Computed values

DFT (PBEsol) gives monoclinic Ta₅HfC₃Si₃ (space group Cm) an atomic volume of 14 Å³/atom.

DFT (PBE) predicts that tetragonal RbCuMnN₂ (space group P4̄m2) has an atomic volume of 17 Å³/atom.

r2SCAN meta-GGA gives orthorhombic VHf₇Si₈ (space group Pmmm) an atomic volume of 17 Å³/atom.

PET-MAD-S 1.6 (machine-learned potential) predicts that monoclinic ordered W₀.₅Mo₀.₅O₃ (space group P2₁) (-1% biaxial strain in the (001) plane) has an atomic volume of 14 Å³/atom.

DFT-LDA predicts that tetragonal SrSc₂PbO₆ (space group P4/mmm) (at 2 GPa) has an atomic volume of 13 Å³/atom.

DFT (PBE) predicts that orthorhombic ordered AlSe₀.₅S₀.₅ (space group Pmn2₁) has an atomic volume of 25 Å³/atom.

PET-OMat-S (machine-learned potential) gives tetragonal Ir₂Pd (space group I4/mmm) (+1.6% biaxial strain in the (001) plane) an atomic volume of 15 Å³/atom.

DFT (PBEsol) gives polydymite (trinickel tetrasulfide) an atomic volume of 14 Å³/atom. In experiments on it, the volume is 15.10 Å³/atom (diffraction).

DFT (PBEsol) gives tetragonal ordered Ga₀.₅Al₀.₅P (space group P4̄m2) an atomic volume of 20 Å³/atom.

EAM (force field) gives bcc palladium an atomic volume of 15 Å³/atom. Measurements on Pd (Fm-3m) find a volume of 14.71 Å³/atom (diffraction).

DFT (PBEsol) predicts that rhombohedral ordered PbZr₀.₅Ti₀.₅O₃ (space group R3m) (+0.8% biaxial strain in the (0001) plane) has an atomic volume of 13 Å³/atom.

MACE-MPA-0 (machine-learned potential) predicts that rock-salt lithium bromide (space group Fm3̄m) has an atomic volume of 21 Å³/atom. When LiBr (Fm-3m) is measured, the volume is 20.81 Å³/atom (diffraction).

PBE+U gives orthorhombic CsBaCrO₃ (space group Cmce) an atomic volume of 20 Å³/atom.

MACE-MPA-0 (machine-learned potential) predicts that Ti2CN (space group Pmm2) has an atomic volume of 10 Å³/atom.

PET-OMat-S (machine-learned potential) gives β′-ZnAg an atomic volume of 16 Å³/atom. In the lab, it shows a volume of 15.72 Å³/atom (diffraction).

DFT (PBE) gives tetragonal Ag₂FBr (space group P4/nmm) (remark: doubtful) an atomic volume of 21 Å³/atom.

DFT (PBEsol) predicts that AuNiIn (space group P63/mmc) has an atomic volume of 16 Å³/atom.

non-SCC DFTB (tight binding) predicts that 4H-silicon carbide (started as P63mc (form 1)) has an atomic volume of 11 Å³/atom. Experimentally, SiC (R3m) has a volume of 10.34 Å³/atom (diffraction).

DFT (PBE) predicts that Sn3Si2GeSe12 (space group P1) has an atomic volume of 31 Å³/atom.

DFT-LDA predicts that rhombohedral gallium(II) sulfide (space group R3̄m) (-1% uniaxial strain along [1-100]) has an atomic volume of 21 Å³/atom. When unstrained GaS (P63/mmc) is measured, the volume is 21.57 Å³/atom (diffraction).

DFT (PBE) predicts that monoclinic ordered In₀.₅Ga₀.₅P₀.₅As₀.₅ (space group Cm) has an atomic volume of 25 Å³/atom.

MACE-MPA-0 (machine-learned potential) predicts that TaNb3As2Bi2 (space group Pmm2) has an atomic volume of 20 Å³/atom.

DFT-LDA predicts that HgZnTe2 (space group P3m1) has an atomic volume of 30 Å³/atom.

DFT (PBE) predicts that monoclinic ordered PtNi₃Ge₀.₅Si₃.₅ (space group Pm) has an atomic volume of 13 Å³/atom.

PET-MAD-S 1.6+D3(BJ) (machine-learned potential) gives orthorhombic HfSnO₄ (space group Cmmm) (-1.2% uniaxial strain along [001]) an atomic volume of 12 Å³/atom.

PET-OMat-S (machine-learned potential) gives orthorhombic GeSc₂TeS₃ (space group Imm2) an atomic volume of 23 Å³/atom.

r2SCAN meta-GGA gives cubic HfCu (space group Pm3̄m) an atomic volume of 17 Å³/atom.

PW91 gives monoclinic Ag₂NiSn (space group Pm) (+0.75% biaxial strain in the (001) plane) an atomic volume of 18 Å³/atom.

PET-OMat-S (machine-learned potential) predicts that rhombohedral ZnGeS₂ (space group R3̄m) has an atomic volume of 18 Å³/atom.

rigid-ion Morse (force field) predicts that α-PbO2-type tin dioxide (+2% biaxial strain in the (010) plane) has an atomic volume of 12 Å³/atom. Experiment gives unstrained SnO2 (P42/mnm) a volume of 11.97 Å³/atom (diffraction).

PET-OMat-S (machine-learned potential) gives cubic TiCo (space group Pm3̄m) an atomic volume of 13 Å³/atom.

r2SCAN meta-GGA predicts that AgNbS3 (space group R-3) (R3 order with 38% unlike pairs) has an atomic volume of 21 Å³/atom.